We ran WC on Pd2CuSn3 [R-3c] and found that its cell volume per atom is 19.7 A^3/atom. When NbW2ZrC4 [C2/m] is calculated with SevenNet-0 (machine-learned potential), the cell volume per atom is 11.3 A^3/atom. We ran r2SCAN+D3(BJ) on Pt2HfS2Se4 [P3m1] ((0001)-plane biaxial strain: -0.8%) and found that its cell volume per atom is 21.7 A^3/atom. We ran PBEsol on InTiSc2O6 [R3] (at 6 GPa) and found that its cell volume per atom is 11.3 A^3/atom. When SnAgSr [P-62m] is calculated with r2SCAN, the cell volume per atom is 26.9 A^3/atom. When MgGa2GeN4 [Amm2] is calculated with HSE06, the cell volume per atom is 11.6 A^3/atom. When InCuBr4 [C2/m] is calculated with rev-vdW-DF2, the cell volume per atom is 27.0 A^3/atom. We ran PET-OMat-S (machine-learned potential) on CrSn2Te2F2 [P-4m2] ((001)-plane biaxial strain: +4.5%) (remark: not the ground state) and found that its cell volume per atom is 24.9 A^3/atom. When Al2Mg2Se5 [P-3m1] is calculated with HSE06+D3, the cell volume per atom is 23.1 A^3/atom. As measured, C5H5Br3GaN (P21/c) has a volume of 16.45 Å³/atom (123 K, diffraction). We ran BEEF-vdW on C5H5Br3GaN [P21/c] and found that its cell volume per atom is 18.7 A^3/atom. When Sn2HgSeTe2 [Imm2] is calculated with HSE06, the cell volume per atom is 29.4 A^3/atom. In experiments on unstrained TaSnO3 (Pm-3m), the volume is 11.68 Å³/atom (diffraction). We ran PBEsol on TaSnO3 [C2] ((100)-plane biaxial strain: +0.8%) and found that its cell volume per atom is 16.8 A^3/atom. We ran PET-OMat-S (machine-learned potential) on SnBa3F2 [Cmcm] (at 1 GPa) and found that its cell volume per atom is 33.0 A^3/atom. Experiment gives SiC (P3m1) at ambient pressure a volume of 10.34 Å³/atom (diffraction). When 21R-silicon carbide (at 8 GPa) is calculated with GFN1-xTB (tight binding), the cell volume per atom is 10.9 A^3/atom. When unstrained CdS (F-43m) is measured, the volume is 24.81 Å³/atom (diffraction). We ran PBEsol on rocksalt cadmium sulfide [Fm-3m] ((110)-plane biaxial strain: -1.5%) and found that its cell volume per atom is 19.4 A^3/atom. We ran r2SCAN on ordered Hg0.75Zn0.25Se [Amm2] and found that its cell volume per atom is 27.8 A^3/atom.